Simulation summary

Within SevenNet-0 (machine-learned potential), LuScCu2Si2 (P-6m2) (2 + 2 superlattice) is found to have a formation energy of -0.66 eV/atom.
Within MACE-MPA-0 (machine-learned potential), Pd$_2$Al (I4/mcm) is found to have a volume of 15.4 Å³/atom.
Within HSE06, ZrTiCo4 (F-43m) is found to have a density of states within about 0.4 eV of the Fermi level of 0.877 states/eV per atom.
In the lab, AlSb (F-43m) shows a shear modulus of 31.9 GPa and a Young's modulus of 83 GPa (polycrystal, 298 K). AlSb (P6$_3$/mmc) was studied in PET-OMAD-S (machine-learned potential), where its shear modulus (Hill average) equals 17.15 GPa, its Young's modulus (Hill average) equals 47.40 GPa, its elastic constant C11 equals 94.26 GPa, its elastic constant C12 equals 65.59 GPa, its elastic constant C13 equals 46.13 GPa and its elastic constant C33 equals 97.16 GPa.
NaAgCdS$_2$ (P3m1) was studied in r²SCAN (remark: doubtful), where its hole mass (harmonic mean over directions) equals 0.314 m_e.
LaYMgAl (P4mm) was studied in TASK, where its density of states within about 0.4 eV of the Fermi level equals 0.518 states/eV per atom.
BaSrPb2Br2 (R3m) (1 + 1 superlattice) was studied in HSE06 (remark: doubtful: it includes the strain energy of another functional's geometry), where its formation energy equals -1.40 eV/atom.
Cd$_2$HfAlPd$_4$ (P4/mmm) (superlattice with a 1 + 1 repeat) was studied in MS-B86bl, where its density of states within about 0.4 eV of the Fermi level equals 0.443 states/eV per atom.
Within mBEEF, AlYAg$_2$ (Fm-3m) is found to have a calculated band gap of 0.00 eV.
Within PET-OMat-S (machine-learned potential), MnFe$_3$PdNi (Pm) is found to have a bulk modulus of 137 GPa.
Cd$_3$S$_2$Se (Cc) was studied in r²SCAN (remark: doubtful: two programs disagree under PBEsol), where its mean distance to the nearest neighbour equals 2.565 Å and its lattice constant b equals 12.66 Å.
CsRhS$_2$ (R-3m) was studied in r²SCAN+rVV10 (remark: doubtful: it includes the strain energy of another functional's geometry), where its formation energy equals -0.96 eV/atom.
In experiments on YTaO4 (P2/c), the formation enthalpy is -2067 kJ/mol (M' monoclinic, powder, 298 K, oxide melt solution calorimetry with literature oxide enthalpies). Within PBEsol, M'-YTaO$_4$ (P2/c) is found to have a formation energy of -3.36 eV/atom.
Within PBEsol, BaMgCoGa$_2$ (P4/mmm) is found to have a formation energy of -0.31 eV/atom.
Within PET-MAD-S 1.6 (machine-learned potential), monoclinic Cu4TiGeS6 (Cm, no. 8) is found to have a formation energy of -0.67 eV/atom.
HfTiTe4 (C2/m) was studied in OFR2, where its calculated band gap equals 0.00 eV.
Within r²SCAN, ZrNb$_2$Mn (P4/mmm) is found to have a formation energy of 0.12 eV/atom.
ordered Mg$_{0.5}$Zn$_{0.5}$S (P3m1) (superlattice with a 2 + 2 repeat) was studied in BLYP+U, where its bulk modulus equals 55 GPa.
CoAg$_2$NiAl$_4$ (Pmmm) was studied in PBEsol, where its bulk modulus equals 136 GPa.
Within rVV10, 3R-NbS2 (R3m) is found to have a density of states within about 0.4 eV of the Fermi level of 0.733 states/eV per atom.
Within PBEsol, InAl2NAsP (Pm) (1 + 1 superlattice) is found to have a reflectance at 589 nm of 29.16 %, a refractive index at 589 nm of 3.307, an extinction coefficient at 589 nm of 0.353, a refractive index at 193 nm of 1.683 and an extinction coefficient at 193 nm of 2.480.
MgMnW2O8 (P2) (1 + 1 superlattice) was studied in PET-OMat-S (machine-learned potential) (remark: not the ground state), where its elastic Debye temperature equals 445.4 K.
Sc$_2$BiSb (P3m1) (superlattice with a 2 + 2 repeat) was studied in MACE-MPA-0 (machine-learned potential), where its formation energy equals -0.81 eV/atom.
In the lab, Ga2Se3 (Cc) shows a volume of 24.56 Å³/atom (diffraction). orthorhombic Ga$_2$Se$_3$ was studied in r²SCAN, where its volume equals 25.3 Å³/atom.
Within PBEsol, YGaSi$_2$ (P4/mmm) is found to have a bulk modulus of 88 GPa.
Within HSE06, U$_2$SOTe$_2$ (P-4m2) (superlattice with a 1 + 1 repeat) is found to have a largest spin moment on one atom of 2.040 μB.
CaMgZn$_2$O$_2$S$_2$ (P3m1) (superlattice with a 2 + 2 repeat) was studied in HSE06, where its calculated band gap equals 2.91 eV.
BaMgPH (P3m1) was studied in PBEsol, where its volume equals 20.3 Å³/atom.
In experiments on Co2MnSi (Fm-3m), a = 5.66 Å (L2_1). Heusler Co$_2$MnSi (Fm-3m) was studied in PBEsol, where its density equals 7.764 g/cm³, its mean distance to the nearest neighbour equals 2.407 Å, its lattice constant a equals 5.560 Å and its mean distance from Si to its 8 nearest neighbours equals 2.407 Å.
Within HSE06, InGaBiAs (Pmm2) (superlattice with a 1 + 1 repeat) (remark: doubtful: it includes the strain energy of another functional's geometry) is found to have a formation energy of -0.17 eV/atom.
LaSc3As2P2 (Cmmm) (1 + 1 superlattice) was studied in HSE06, where its density of states within about 0.4 eV of the Fermi level equals 0.079 states/eV per atom.
Within AM05, Mn$_2$FeAl (P4/mmm) is found to have a net magnetic moment of 1.36 μB/atom.